Simulation summary

r²SCAN gives the (2-1-13) surface of Zr2Te3 (R-3) a r2SCAN molecular adsorption energy of NH3 of -1.28 eV. r2SCAN+rVV10 predicts that CdClF (R-3m) has a magnetization M of 0.00 μB/atom. r²SCAN predicts that HfGa8C7(10-14) (R-3m) (remark: on (10−14), next to C and Hf) has a ΔE‡_diss(H2*, r²SCAN) of 0.59 eV, a dissociative adsorption barrier of gas-phase H2 (r2SCAN) of 0.486 eV, an E_FS(H2 dissociation, adjacent fragments, r²SCAN) of -0.06 eV and a transition-state (TS) energy for H2 splitting at the r2SCAN level of 0.49 eV. r2SCAN+U predicts that Ba5V5O14 (P-3m1) has an O vacancy formation energy E_vac at the surface of 4.96 eV. r2SCAN+rVV10 gives Ag2HgGeTeSe3 (P1) a modulus of rigidity of 13 GPa and a Young's modulus of elasticity of 35 GPa. r2SCAN+rVV10 gives the (11-3) surface of Ba3RuO6 (P21/c) a surface energy σ of 0.75 J m⁻². r2SCANh gives MgV2O5 (Cmcm) an average volume per atom of 12.5 A^3/atom. HSE06 gives Ba5(BO3)3F (Pnma) a calculated smallest valence-to-conduction band separation at the same k-point of 5.68 eV. As measured, it has an optical gap of 5.3 eV (orthorhombic, Sr5(BO3)3F type, single crystal, 300 K, optical absorption). PBEsol with Hubbard-I f levels gives scheelite-type praseodymium(III) arsenate (remark: probably, if the other bands' is wider than in PBEsol) a calculated E_g in the Hubbard-I limit (zero or 4f-level-limited) of 5.4 eV. r²SCAN predicts that Heusler Ru2VSi(110) (slab: large) has a r2SCAN-calculated hydrogen adsorption energy ΔE_H of -0.68 eV, a r2SCAN E_ad(CO) of -2.035 eV and a r2SCAN adsorption energy of H relative to that of CO of 1.36 eV. r²SCAN predicts that Ba2CrMoO6 (Fm-3m) has a modulus of rigidity of 102 GPa and a Young's modulus of elasticity of 256 GPa. r²SCAN predicts that barium zincate(01-12) (P3121) has an ionization potential (IP) of 4.48 eV. r²SCAN predicts that La3HgO2 (Immm) has a crystallographic density D_x of 7.69 g cm⁻³, an energy above the lowest-energy combination of other phases of 9 meV per atom, a cohesive energy E_c of 5.24 eV atom⁻¹ and a N(E_F) of 0.56 per eV per atom. r2SCAN+rVV10 gives Cd6SiTe8 (F-43m) a modulus of rigidity of 13 GPa and a Young's modulus of elasticity of 33 GPa. r2SCAN+rVV10 gives Cs2PbTe3(001) (Pnma) an ionization potential (IP) of 3.24 eV. r2SCAN+rVV10 gives Cu6VWSe8 (F-43m) an elongation of the Wulff polyhedron of 1, an equilibrium crystal shape (ECS) flatness of 1, a mean surface energy of the equilibrium morphology of 0.52 J m⁻², a formation energy of a 5-nanometer particle of -0.318 eV atom⁻¹ and a sphericity Ψ of the equilibrium particle shape of 0.929.